Computed values

1. L12 TaRh3 (Pm-3m), -3.6% uniaxial strain along [110], other dimensions held: DFT (LDA) lowest optical phonon at the zone centre (negative if imaginary) 136.8 cm⁻¹
2. AgCNO (Cmcm): GW (G0W0 from PBE) calculated smallest direct gap 3.583 eV
3. Li2LaYSe4 (P2/m): DFT (r2SCAN) calculated band gap 2.03 eV
4. Ge2NSc2Y2 (I4/mmm): DFT (LDA) calculated band gap 0.00 eV
5. Li2ThGeS4 (P2/m): PET-MAD-S 1.6 (machine-learned potential) elastic Debye temperature 308.0 K
6. MoW5 (P-3m1): DFT-PBEsol resistivity times mean free path, ρλ (along c) 7.464 10⁻¹⁶ Ω m²
7. Ca2HgSi (Fm-3m): DFT-PBEsol volume 24.0 Å³ per atom
8. Br4HgLi2 (I-42m), P = 0.5 GPa: r²SCAN+D4 calculated smallest direct gap 2.808 eV
9. BaN4Sn2Sr (I-4), +0.5% [110] uniaxial strain: vdW-DF-cx volume 17.9 Å³ per atom
10. CaCu2Sn (P4/mmm): DFT (r2SCAN) density of states within about 0.2 eV of the Fermi level 0.403 states/eV per atom, mean Fermi velocity 8.308 10⁵ m/s, Drude plasma energy (mean over directions) 7.226 eV, Drude plasma energy (in the basal plane) 5.855 eV, Drude plasma energy (along c) 9.385 eV, resistivity times mean free path, ρλ (mean over directions) 9.392 10⁻¹⁶ Ω m²
11. bcc Ta: DFT-PBEsol density 17.02 g/cm³, mean distance to the nearest neighbour 2.841 Å, lattice constant a 3.281 Å, mean distance from the Ta site to its 8 nearest neighbours 2.841 Å; vs measured: density = 16600 kg/m³ (at STP), a = 3.303 Å (cubic)
12. Y4Ga3Si (Cm): DFT-PBEsol (remark: doubtful: it relaxed to a cell whose proportions differ from the given one's by over 8%) longitudinal speed of sound in a polycrystal 5.252 km/s, transverse speed of sound in a polycrystal 3.137 km/s, elastic Debye temperature 365.5 K
13. Cd2PbTe3 (Pmn21): hybrid DFT (HSE06) calculated smallest direct gap 2.014 eV
14. KNa2H3F6 (C2/m): CAM-B3LYP calculated band gap 11.97 eV
15. GaN6Sc5 (P2/m): DFT-PBEsol bulk modulus 212 GPa
16. ordered Ba0.5Sr0.5F (R-3m), +1.5% equibiaxial strain in (0001): optB86b-vdW volume 28.5 Å³ per atom
17. MgZrIrIn (F-43m), +1.5% uniaxial strain along [110]: hybrid DFT (HSE06) calculated smallest direct gap 1.811 eV
18. famatinite-type Cu3SbSe4: DFT (LDA) (remark: doubtful: it includes the strain energy of another functional's geometry) formation energy -0.13 eV per atom; vs measured: formation enthalpy = -178 kJ/mol (at 298 K, by electromotive force measurements)
19. Ti3Nb3C4Si2 (P3m1): MS1 (remark: doubtful: it includes the strain energy of another functional's geometry) formation energy -0.69 eV per atom
20. LiHfNO (P-6m2): DFT (r2SCAN) electron effective mass 0.56 electron masses
21. Ag2BaSe2 (I4/mmm): PET-OMAD-S (machine-learned potential) elastic constant C44 17.02 GPa, Poisson's ratio (Hill average) 0.324, longitudinal speed of sound in a polycrystal 3.387 km/s, transverse speed of sound in a polycrystal 1.729 km/s, elastic Debye temperature 200.2 K
22. A15 SiV3: PET-MAD-S 1.6 (machine-learned potential) volume 12.8 Å³ per atom; vs measured: volume = 13.24 Å³/atom (diffraction)
23. AuCu2In (P4/mmm): DFT (r2SCAN) density 11.84 g/cm³, mean distance to the nearest neighbour 2.754 Å, lattice constant a 4.076 Å, lattice constant c 3.704 Å, mean distance from the Cu site to its 12 nearest neighbours 2.797 Å
24. CrGe2 (I4/mmm), with the lattice vectors of CrSi2: hybrid DFT (HSE06) lowest optical phonon at the zone centre (negative if imaginary) 261.0 cm⁻¹